{"formula": "Cs₂KAgF₆", "sg": "Fm-3m", "xc": "HSE", "atomic volume [Å3/atom]": 20.1, "experimental value": "volume 19.31 Å³/atom (diffraction)"}
{"formula": "VAg3", "sg": "Pm-3m", "xc": "HSE", "atomic volume [Å3/atom]": 17.8}
{"formula": "K₂HgSnSe₄", "sg": "I-42m", "case": "+3% equibiaxial strain in (001), other strain components zero", "xc": "GGA-PBEsol", "min. optical phonon freq. at Γ (imag. as negative) [1/cm]": 36.39}
{"formula": "RuNi2Cu", "sg": "P-6m2", "case": "-2.25% uniaxial strain along [1-100], other dimensions held", "xc": "HSE", "calculated electronic band gap [eV]": 0.00}
{"formula": "MgCd₃S₄", "sg": "R3m", "xc": "HISS", "calculated electronic band gap [eV]": 2.95}
{"formula": "CuTa₂Sb₃", "sg": "P-4m2", "case": "in the CuZr₂Sb₃ lattice", "xc": "GGA-PBEsol", "electronic DOS in a window of about ±0.2 eV centered on the Fermi energy [states/eV per atom]": 0.600}
{"formula": "RbCaH₂F", "sg": "P4/mmm", "xc": "r²SCAN", "total (electronic + ionic) dielectric constant": 10.5}
{"formula": "MgLa₂HfO₆", "sg": "R3", "xc": "r²SCAN", "remark": "doubtful", "electron band mass [m0]": 2.55}
{"formula": "ZnSiO₃", "sg": "P-1", "xc": "HSE", "calculated lowest direct bandgap [eV]": 5.117, "polycrystalline shear modulus in the Voigt-Reuss-Hill approximation [GPa]": 31.41, "Hill Young's modulus EH [GPa]": 83.23, "Poisson's ratio (Hill)": 0.325, "longitudinal wave speed cL in a polycrystal [km/s]": 5.705, "transverse elastic wave velocity in the polycrystal [km/s]": 2.905}
{"formula": "AlZr₃Ti₂", "sg": "P4/mmm", "xc": "r²SCAN", "ρλ product along [001] [10⁻¹⁶ Ω m²]": 16.54}
{"formula": "HfPdCuSn2", "sg": "I-4m2", "xc": "BEEF-vdW", "atomic volume [Å3/atom]": 20.0}
{"formula": "SnGeN₂", "sg": "P6₃/mmc", "xc": "r²SCAN", "E_f [eV atom⁻¹]": 0.39}
{"formula": "TiTa2NbC4", "sg": "Pmm2", "xc": "GGA-PBEsol", "bulk resistivity at room temperature [uOhm cm]": 17.1}
{"formula": "Cd₂Sb₂O₇", "sg": "C2/m", "xc": "r²SCAN", "bulk modulus K [GPa]": 89}
{"formula": "HfAuCuAl", "sg": "F-43m", "xc": "GGA-PBEsol", "c44 [GPa]": 49.67, "direction-averaged Drude plasma frequency [eV]": 5.443, "(ρλ)_avg over directions [10⁻¹⁶ Ω m²]": 13.04, "Poisson's ratio (Hill)": 0.405, "longitudinal wave speed cL in a polycrystal [km/s]": 4.027, "transverse elastic wave velocity in the polycrystal [km/s]": 1.607}
{"formula": "GaPOS₃", "sg": "P1", "case": "+2.4% strain applied along the [001] axis", "xc": "DD-r²SCANH", "calculated electronic band gap [eV]": 4.99}